| crystal | symmetry | case | theory | remark | mean atomic volume [A^3/atom] | measured |
|---|---|---|---|---|---|---|
| hexagonal close-packed aluminum | - | - | EAM (force field) | - | 17.0 | Al (Fm-3m): volume 16.60 Å³/atom (diffraction) |
| rock salt mercury sulfide | Fm-3m, #225 | - | CHGNet 0.3.0 (machine-learned potential) | - | 21.7 | HgS (F-43m): volume 25.05 Å³/atom (diffraction) |
| Al3PSb2 | I-4m2, #119 | - | LDA | - | 25.6 | - |
| Hf4S2Se3Te3 | P3m1, #156 | - | rVV10 | - | 27.0 | - |
| AlNbHfC | P-3m1, #164 | - | PBEsol | - | 15.3 | - |
| ordered BiTe0.5Se0.5 | P3m1, #156 | - | SevenNet-0+D3(BJ) (machine-learned potential) | - | 31.4 | - |
| ordered Hf0.5Ti0.5N | P-3m1, #164 | - | PBEsol | - | 10.8 | - |
| ordered WSe1.5Te0.5 | Imm2, #44 | under biaxial strain of -3.6% in the (010) plane | PET-OMat-S+D3(BJ) (machine-learned potential) | - | 20.1 | - |
| Sn3GaNi2 | Fd-3m, #227 | - | PBE | - | 18.8 | - |
| FeSe (iron selenide) | Cmme, #67 | under uniaxial strain of +1.5% in the [010] direction | rev-vdW-DF2 | - | 18.5 | unstrained FeSe (P4/nmm): volume 19.68 Å³/atom (293 K, diffraction) |
| WP (tungsten phosphide) | P-6m2, #187 | - | revPBE | - | 14.8 | WP (Pnma): volume 14.39 Å³/atom (diffraction) |
| Sn3GeSe4 | I4/mmm | - | LDA | - | 24.5 | - |
| SnCu2Ag | R3m, #160 | at a pressure of 8 GPa | PBEsol | - | 14.6 | - |
| BaSrTi2O6 (BST50) | P4mm, #99 | - | r2SCAN+rVV10 | - | 12.3 | - |
| ReWS4 | P-6m2, #187 | - | r2SCAN+D3(BJ) | - | 17.9 | - |
| ZnSiO3 (zinc metasilicate) | Ibam, #72 | under uniaxial strain of -0.5% in the [010] direction | PBEsol | - | 14.1 | unstrained ZnSiO3 (C2/c): volume 11.05 Å³/atom (diffraction) |
| GaAs (gallium arsenide) | - | - | PBEsol | - | 23.0 | volume 22.59 Å³/atom (diffraction) |
| CV2 | P-3m1, #164 | under biaxial strain of +1.5% in the (0001) plane | MACE-MPA-0 (machine-learned potential) | - | 11.1 | unstrained CV2 (Pbcn): volume 10.99 Å³/atom (diffraction) |
| Nb5TiCN5 | P3m1, #156 | at a pressure of 8 GPa | PET-OMat-S (machine-learned potential) | - | 10.6 | - |
| ordered PtGe0.25Si0.75 | R3m, #160 | - | PBE | - | 15.6 | - |
| Mo3NbS8 | P-6m2, #187 | - | GFN1-xTB (tight binding) | doubtful: it relaxed to a cell whose proportions differ from the given one's by over 8% | 17.4 | - |
| HfSSe | P3m1, #156 | under biaxial strain of +3% in the (0001) plane | rev-vdW-DF2 | - | 24.6 | - |
| AlGaCu | R-3m, #166 | - | PBEsol | - | 15.8 | - |
| SnAg2BaSe4 | I222, #23 | under uniaxial strain of -1.5% in the [001] direction | PBE | - | 29.3 | unstrained SnAg2BaSe4 (I222): volume 27.81 Å³/atom (298 K, diffraction) |